With HSE06@PBE, we obtain for wurtzite AlP(101̄0) (10.0 Å thick film) an ionization potential of 6.19 eV.
Calculations on the (001) surface of bromargyrite (AgBr) (11.7 Å thick film) with HSE06@PBE yield an ionization potential of 6.52 eV. Experiment gives AgBr (Fm-3m) an ionisation energy of 6 eV (photoemission threshold).
With PBEsol, we obtain for Cd1 Hg1 S1 Se1(112̄0) [R3m] (8.5 Å thick film) an ionization potential of 5.63 eV.
With PBEsol, we obtain for O3 Y2(0001) [R3̄c] (10.0 Å thick film) an ionization potential of 3.60 eV.
With PBEsol, we obtain for the (010) surface of SnSi7 [Cmm2] (4.8 Å film, hydrogen-capped) an ionization potential of 4.73 eV.
Calculations on the (001) surface of monoclinic HfO2 [P21/c] (10.3 Å film) with PBEsol yield an ionization potential of 7.12 eV.
With AM05, we obtain for a neutral Sn-on-S antisite defect (Sn_S) in a sheet of S2 Sn1 (36-atom simulation cell) (remark: doubtful) an ionization potential of 5.45 eV.
With HSE06@PBE, we obtain for Ge1 Te4 Zr1(110) [Cmc2₁] (3.8 Å thick film) an ionization potential of 5.43 eV.
Calculations on Al1 Li1 S2(112̄0) [R3m] (9.5 Å thick film) with PBE+D3(BJ) yield an ionization potential of 6.06 eV.
Calculations on a (110) surface slab of Al1 As1 (roughly 10 angstroms thick) with PBEsol yield an ionization potential of 5.36 eV.
With PBEsol, we obtain for beta-Si₃N₄(0001) [P6₃/m] (5.8 Å thick film) an ionization potential of 6.23 eV.
With PBEsol, we obtain for Ge1 O4 Ti1(010) [Cmmm] (6.4 Å thick film) an ionization potential of 7.88 eV.
Calculations on Cl2 Pb1(110) [Fm3̄m] (9.8 Å thick film) with HSE06 yield an ionization potential of 7.44 eV.
With r²SCAN, we obtain for a 2D sheet of 3R-MoTe₂ [R3m] (layer count 1) an ionization potential of 5.01 eV. Experimentally, MoTe2 (P63/mmc) has an ionisation energy of 4.9 eV ((0001) face, photoemission).
Calculations on Ge1 O4 Si1(001) [P2₁/c] (7.1 Å thick film) with PBE yield an ionization potential of 7.16 eV.
With rev-vdW-DF2, we obtain for a sheet of α-GeSe [Pnma] (2 layers) an ionization potential of 4.72 eV. In the lab, GeSe (orthorhombic (GeS-type, Pnma)) shows an ionisation energy of 5.47 eV (photoemission).
Calculations on wurtzite GaSb(101̄0) [P6₃mc] (3.7 Å thick film) with LAK yield an ionization potential of 5.06 eV. Measurements on GaSb (F-43m) find an ionisation energy of 4.91 eV.
With PBE, we obtain for Rb2 S3(100) [Cmc2₁] (11.3 Å thick film) an ionization potential of 4.43 eV.
Calculations on O1 Rb1(100) [Immm] (10.4 Å thick film) with TPSS yield an ionization potential of 2.00 eV.
With r2SCAN+D4, we obtain for a 2D sheet of Al1 Cl3 [C2/m] (2-layer) an ionization potential of 8.21 eV.
With r2SCAN+rVV10, we obtain for a (100) surface slab of O2 Zr1 (thickness ~8 Å, S replacing the outermost O atoms) an ionization potential of 6.89 eV.
Calculations on a 2D sheet of tetradymite Bi₂Te₂S (layer count 1) with r2SCAN+D3(BJ) yield an ionization potential of 5.65 eV.
With PBE+D3(BJ), we obtain for a 2D sheet of β-InSe (2-layer) an ionization potential of 5.66 eV.
With PBE, we obtain for the (11-20) surface of ScCuS2 [P3m1] (9.4 Å film) an ionization potential of 4.92 eV.
Calculations on a 2D sheet of B1 P1 [P6₃/mmc] (3-layer) with HSEsol yield an ionization potential of 5.48 eV.
With PBE+D3(BJ), we obtain for Ga2 In1 N3(010) [Cm] (15.0 Å thick film) an ionization potential of 5.12 eV.
With AM05, we obtain for K1 S2 Y1(112̄0) [R3̄m] (8.1 Å thick film) an ionization potential of 4.40 eV.
Calculations on a 2D sheet of 2H-WTe₂ (2-layer) with SCAN yield an ionization potential of 4.73 eV.
With PBEsol, we obtain for P incorporated on the Se sublattice (P_Se) in a sheet of In2 S1 Se1 (1 out of 9) (remark: doubtful) an ionization potential of 5.95 eV.
Calculations on wurtzite InN(101̄0) (12.4 Å thick film) with HSEsol yield an ionization potential of 5.77 eV.
With PBEsol, we obtain for Cd2 Se1 Te1(112̄0) [P3m1] (8.9 Å thick film) an ionization potential of 5.59 eV.
Calculations on a 2D sheet of Bi1 S3 Sb3 Te3 [Cm] (2-layer) with HSE06@PBE (remark: doubtful: the step to a band edge, which was taken from another method's bands, may not hold here) yield an ionization potential of 4.43 eV.